DFT results

Y2Se2Te in Immm / hybrid DFT (HSE06) / V/N 32 Å³/atom
Mg2Cd2SeS3 in P1 / OFR2 / V/N 23 Å³/atom
CInMoTi in No. 187 / BLYP / V/N 16 Å³/atom
1T-TaS2 in P-3m1, +3.6% uniaxial strain along [11-20] / vdW-DF3-opt1 / V/N 19 Å³/atom [experiment: unstrained TaS2 (Fmm2): volume = 35.06 Å³/atom (diffraction)]
Cu₅Rh in No. 155 / PET-OMAD-S (machine-learned potential) / V/N 12 Å³/atom
AsZr₂ in No. 129 / DFT-LDA / V/N 19 Å³/atom
DyMn₂Si₂ in No. 139 / TM / V/N 15 Å³/atom
GeSi₉Sn₂ in No. 156, -1.2% uniaxial strain along [0001] / GFN1-xTB (tight binding) / V/N 23 Å³/atom
Mo₂Rh₅W in No. 38 / MACE-MPA-0 (machine-learned potential) / V/N 15 Å³/atom
AlLa₃O in No. 123 / LAK / V/N 26 Å³/atom
scheelite-type calcium molybdate in No. 88 / SCAN / V/N 13 Å³/atom [experiment: volume = 12.99 Å³/atom (298 K, diffraction)]
InGa2AlO6 in R-3, +0.75% biaxial strain in the (0001) plane / DFT (r2SCAN) / V/N 11 Å³/atom
AlCoCuTa in No. 216 / B3PW91 / V/N 13 Å³/atom
CsHO in No. 36 / SevenNet-0 (machine-learned potential) / V/N 19 Å³/atom
AgAsCl₆Li in No. 5 / DFT (r2SCAN) / V/N 26 Å³/atom
pyrite-type silica in No. 205 / PBE0 / V/N 7 Å³/atom [experiment: SiO2 (P3221): volume = 12.56 Å³/atom (diffraction)]
PdRuSi₂ in No. 123 / PET-OMAD-S (machine-learned potential) / V/N 13 Å³/atom
Al₃As₃InP in No. 25 / DFT (PBEsol) / V/N 23 Å³/atom
As₃S₆Sc in No. 160 / PET-OMAD-S+D3(BJ) (machine-learned potential) / V/N 19 Å³/atom
monoclinic zirconia in No. 14, at 5 GPa / DFT (PBEsol) / V/N 11 Å³/atom [experiment: ZrO2 (P21/c) at ambient pressure: volume = 11.70 Å³/atom (diffraction)]
silicon carbide in No. 65, at 2 GPa / r²SCAN+D3(BJ) / V/N 14 Å³/atom [experiment: SiC (R3m) at ambient pressure: volume = 10.36 Å³/atom (diffraction)]
Ag₄GaInO₈ in No. 82 / DFT (r2SCAN) / V/N 12 Å³/atom
Al₂NiPdTa₂ in No. 12 / EAM (force field) (remark: doubtful: it relaxed to a cell whose proportions differ from the given one's by over 8%) / V/N 16 Å³/atom
SiCl3 in R-3 / HSE06+D3 / V/N 31 Å³/atom
indium monosulfide in No. 58, +1% biaxial strain in the (001) plane / DFT (r2SCAN) / V/N 25 Å³/atom [experiment: unstrained InS (Pnnm): volume = 23.29 Å³/atom (diffraction)]
NaYPoTe in R-3m / PET-MAD-S 1.6+D3(BJ) (machine-learned potential) / V/N 32 Å³/atom
Co₂FeMn in No. 123 / PET-OMat-S (machine-learned potential) / V/N 12 Å³/atom
SSc₂ in No. 194 / rMS-RPBEl / V/N 21 Å³/atom
Mg2Rh in I4/mcm / BEEF-vdW / V/N 19 Å³/atom
HfTi2N in Cmmm / DFT (PBEsol) / V/N 14 Å³/atom
CaGePt in No. 44, at 1.5 GPa / SevenNet-0 (machine-learned potential) / V/N 20 Å³/atom [experiment: CaGePt (Pnma) at ambient pressure: volume = 19.59 Å³/atom (diffraction)]
NiPt₂Ru₅ in No. 139 / PET-OMat-S (machine-learned potential) / V/N 14 Å³/atom